We ran MACE-MPA-0 (machine-learned potential) on Rb2LuScS4 in P2/m and found that its G_Hill is 27.58 GPa, its Young's modulus (Voigt–Reuss–Hill average) is 68.49 GPa, its ν (Hill average) is 0.242, its polycrystalline longitudinal elastic wave velocity vl is 4.388 km s⁻¹, its vt (polycrystal) is 2.561 km s⁻¹ and its Debye temperature ΘD from the average sound velocity is 286.9 K.

When ScZn2SbSO5 in P1 is calculated with DFT (LDA), the harmonic mean of the directional hole effective masses is 1.086 m0.

We ran DFT (r2SCAN) on Ti3GaN4 in Pm-3m and found that its polycrystalline longitudinal elastic wave velocity vl is 8.897 km s⁻¹, its vt (polycrystal) is 5.009 km s⁻¹ and its Debye temperature ΘD from the average sound velocity is 779.9 K.

We ran RS-DDH+SOC on Mg5SSeTe3 in R3m (+0.8% strain applied along the [0001] axis) and found that its theoretical smallest direct gap is 2.650 eV.

When PtNi5 in P-6m2 (+0.75% biaxial strain in the (0001) plane) is calculated with HSEsol (remark: doubtful), the strain-induced change in total energy is 1.145 meV per atom and the average in-plane stress (tensile positive) is 2.655 GPa.

We ran SevenNet-l3i5 (machine-learned potential) on HfZr2N4 in Cm and found that its G_Hill is 94.85 GPa, its Young's modulus (Voigt–Reuss–Hill average) is 240.2 GPa, its maximum zone-centre phonon frequency ω_max of the modelled cell is 673.9 1/cm, its mixing energy relative to Hf3N4 and Zr3N4 in the C2/m structure is -2.365 meV per atom, its ν (Hill average) is 0.266 and its polycrystalline longitudinal elastic wave velocity vl is 6.417 km s⁻¹.

We ran r²SCAN+rVV10 on Ga5N4As in Imm2 and found that its density of states within about 0.2 eV of the Fermi energy is 0.051 states/eV per atom.

When FeGe2 in I4/mcm ((110) plane strained biaxially by +2.4%) is calculated with HSEsol, the magnetization M is 0.71 Bohr magnetons per atom.

We ran DFT (r2SCAN) on L12 CrPt3 in Pm-3m (+1.5% biaxial strain in the (110) plane) (remark: without LO-TO splitting) and found that its highest phonon wavenumber at q = 0 (without LO–TO splitting) is 208 1/cm.

We ran DFT (PBEsol) on tetragonal BaPbO3 in I4/mcm ((100) plane strained biaxially by -2%) and found that its strain-induced change in total energy is 8.256 meV per atom and its average in-plane stress (tensile positive) is -4.403 GPa.

We ran hybrid DFT (HSE06) on TaC in P-62m (with the lattice vectors of TaN) (remark: without LO-TO splitting) and found that its highest phonon wavenumber at q = 0 (without LO–TO splitting) is 921 1/cm.

We ran DFT (r2SCAN) on Zn2SiO4 phase III ((010) plane strained biaxially by -0.5%) and found that its low-frequency dielectric constant is 6.5. As measured, unstrained Zn2SiO4 (willemite, R-3) has a static permittivity of 6.6 (ceramic, at microwave frequency).

When Mo6CuAg in Pm-3 is calculated with DFT (PBEsol), the average volume per atom is 14.9 Å³ per atom.

When C2H3CuClN in P21/m is calculated with HSE06+D3(BJ), the average volume per atom is 12.7 Å³ per atom.

We ran OFR2 on Li2InGaTe4 in I-42m and found that its formation enthalpy is -0.66 eV atom⁻¹.

We ran PBEsol+D3(BJ) on SiBiTe3 in R-3 and found that its theoretical bandgap energy is 0.30 eV. In the lab, it shows a band gap of 0.25 eV (infrared absorption edge).